Computed values

1. orthorhombic CaSe<sub>3</sub> (Cmcm, no. 63): HSE12s mean electron mass 0.22 electron masses
2. orthorhombic RbSc<sub>2</sub>Cl<sub>7</sub> (Cmmm, no. 65), (001) plane strained biaxially by +3%: r2SCAN meta-GGA calculated band gap 2.83 eV
3. tetragonal scheelite LuNbO<sub>4</sub>: PET-MAD-S 1.6 (machine-learned potential) volume 11.8 Å³ per atom
4. rhombohedral Mg<sub>2</sub>HgZn<sub>2</sub>Te<sub>5</sub> (R3m, no. 160): RS-DDH calculated smallest direct gap 1.501 eV
5. tetragonal SrPdRuGe<sub>2</sub> (I-4m2, no. 119): HSE06 hybrid DFT lowest optical phonon at the zone centre (negative if imaginary) 122.6 cm⁻¹
6. monoclinic CuCdGaSe<sub>3</sub> (Cm, no. 8): DFT (PBEsol) volume 23.5 Å³ per atom
7. B20 RuGe (P213): GW (G0W0 from HSE06) (remark: doubtful) calculated band gap 0.54 eV [experiment: band gap 0.15 eV (B20 cubic, ceramic, electrical resistivity)]
8. orthorhombic CsBrF<sub>2</sub> (Pnnm, no. 58), under an applied pressure of 6 GPa: r2SCAN meta-GGA (remark: without LO-TO splitting) top optical phonon 454 cm⁻¹
9. orthorhombic Sn<sub>3</sub>SiGe<sub>4</sub> (Amm2, no. 38): r2SCAN meta-GGA energy of formation 0.10 eV per atom
10. orthorhombic Co<sub>2</sub>RhNi<sub>3</sub>Mg<sub>6</sub> (Immm, no. 71): HSE06 hybrid DFT density of states within about 0.4 eV of the Fermi level 0.361 states/eV per atom
11. W2Nb (Cmcm), +1.2% biaxial strain in the (100) plane: DFT-LDA density of states within about 0.2 eV of the Fermi level 0.419 states/eV per atom, energy relative to the unstrained cell 7.430 meV/atom, mean in-plane stress, positive in tension 6.235 GPa
12. cubic RhAsSe (P2<sub>1</sub>3, no. 198), (111) plane strained biaxially by -0.75%: r2SCAN meta-GGA (remark: without LO-TO splitting) top optical phonon 279 cm⁻¹